DFT results

- LiGaMo2O8 [#2], (010) biaxial strain, ε = -1.2%: r2SCAN+SOC mean electron effective mass 5.55 electron masses
- Ti4VCN4 [#160], +1.5% biaxial strain parallel to (0001), zero out-of-plane strain: DFT (PBE) mean distance to the nearest neighbour 2.131 Å, shortest distance from N to its first shell of neighbours 2.110 Å, longest distance from N to its first shell of neighbours 2.171 Å
- PtSSe [C2/m], -1% uniaxial strain along [001]: PBE+D3(BJ) lattice constant a 11.59 Å, lattice constant b 3.678 Å, lattice constant c 6.281 Å, density 9.021 g/cm³, mean distance to the nearest neighbour 2.429 Å, shortest distance from S to its first shell of neighbours 2.381 Å
- HfGeO4 [#65]: DFT (PBE) mean electron effective mass 0.32 electron masses
- Mn5FeSn2 [#38], (010) biaxial strain, ε = +1.2%: DFT (LDA) net magnetic moment 1.56 μB per atom
- 24R-SiC [R3m], +1.5% uniaxial strain along [0001]: DFT (LDA) mean transverse strain -0.133 %
- ZrTiS2Se2 [#156], (0001) biaxial strain, ε = -3%: optB88-vdW volume 21.7 Å³ per atom
- Cu6SeS5 [#8]: DFT (PBEsol) volume 16.6 Å³ per atom
- AuF [#225]: DFT (r2SCAN) density of states within about 0.2 eV of the Fermi level 0.826 states/eV per atom, mean Fermi velocity 2.398 10⁵ m/s
- TiMo3N2 [#44]: BLYP (remark: doubtful: it includes the strain energy of another functional's geometry) formation energy -0.52 eV per atom
- Ta2Nb2WC5 [R-3m], -2% biaxial strain in the (0001) plane: DFT (r2SCAN) (remark: doubtful: the k-mesh, or the interpolation on it, may be too coarse) density of states within about 0.2 eV of the Fermi level 0.342 states/eV per atom
- CoNi3Cu8 [#221], (110) biaxial strain, ε = -2.4%: DFT (PBE) density of states within about 0.4 eV of the Fermi level 0.872 states/eV per atom, spin polarisation near the Fermi level -25.59 %, largest spin moment on one atom 1.607 μB, energy relative to the unstrained cell 4.495 meV/atom, mean in-plane stress, positive in tension -2.515 GPa
- Na4RuIrO6 [C2]: SevenNet-l3i5 (machine-learned potential) (remark: without LO-TO splitting) highest zone-center phonon frequency 515 cm⁻¹
- tetradymite-type Sb2SeTe2 [#166], (0001) biaxial strain, ε = +2%: MACE-MPA-0+D3(BJ) (machine-learned potential) volume 30.1 Å³ per atom [experiment: unstrained Sb2SeTe2 (R-3m): volume 30.32 Å³/atom (302 K, diffraction)]
- GaAlAsP [#8], uniaxial strain ∥ [100]: +1.5%: GFN1-xTB (tight binding) volume 22.4 Å³ per atom
- Pt2MnSe3 [P-3m1], on the lattice of Pt2HgSe3: DFT (PBE) calculated band gap 0.00 eV
- ordered Na0.5Li0.5S [#156], (0001) biaxial strain, ε = +1.5%: DFT (PBEsol) energy relative to the unstrained cell 2.015 meV/atom, mean in-plane stress, positive in tension 1.203 GPa
- Ta3C2Si [#194], (0001) biaxial strain, ε = -1%: DFT (r2SCAN) (remark: doubtful) strain normal to the (0001) plane 1.205 %
- VHf2NbO8 [#82]: AM05 net magnetic moment 0.17 μB per atom
- Pt2Ni2GeSi3 [Pm], +1.6% biaxial strain in the (001) plane, other dimensions held: PET-OMat-S (machine-learned potential) energy relative to the unstrained cell 7.916 meV/atom, mean in-plane stress, positive in tension 5.375 GPa
- AuCu3-type YIn3: PET-MAD-S 1.6 (machine-learned potential) longitudinal speed of sound in a polycrystal 3.486 km/s, transverse speed of sound in a polycrystal 1.911 km/s, elastic Debye temperature 218.3 K
- lithium niobate-type TiFeO3, +2.4% strain along [0001], no Poisson relaxation: DFT (PBE) net magnetic moment 0.00 μB per atom
- ordered WS0.75Se1.25 [#156], uniaxial strain ∥ [0001]: +2.25%: GFN1-xTB (tight binding) volume 18.5 Å³ per atom
- ZrTi3Si4 [Cc], -0.75% biaxial strain in the (001) plane: DFT (PBE) longest distance from Ti to its first shell of neighbours 2.862 Å, strain normal to the (001) plane 0.373 %
- BaTi3O6 [#123]: r2SCAN+rVV10 density of states within about 0.2 eV of the Fermi level 0.275 states/eV per atom, spin polarisation near the Fermi level 57.12 %, largest spin moment on one atom 1.615 μB
- Sr2ZnTeO6 [I4/m]: DFT (PBEsol) density 6.142 g/cm³, mean distance to the nearest neighbour 2.080 Å, lattice constant a 5.560 Å, lattice constant c 8.118 Å, mean distance from the Zn site to its 4 nearest neighbours 2.062 Å
- MnMg3SeTe3 [#38], at 4 GPa: DFT (PBEsol) largest spin moment on one atom 4.085 μB
- ordered Al0.75Ga0.25P [#8]: DFT (PBEsol) shortest distance from Al to its first shell of neighbours 2.362 Å, longest distance from Al to its first shell of neighbours 2.376 Å
- YGa2AlN4 [#111]: DFT (LDA) (remark: doubtful: it includes the strain energy of another functional's geometry) formation energy -1.06 eV per atom
- HfZr2TiO8 [#38], at 8 GPa: MACE-MPA-0 (machine-learned potential) volume 10.8 Å³ per atom
- TiO2 [#62], (001) biaxial strain, ε = +3%: DFT (PBE) mean electron effective mass 0.93 electron masses [experiment: unstrained TiO2 (anatase, I41/amd): electron mass 1 m_e (single crystal)]
- Ir2Pt2GeSi3 [#6]: LAK (remark: doubtful: it includes the strain energy of another functional's geometry) formation energy -0.64 eV per atom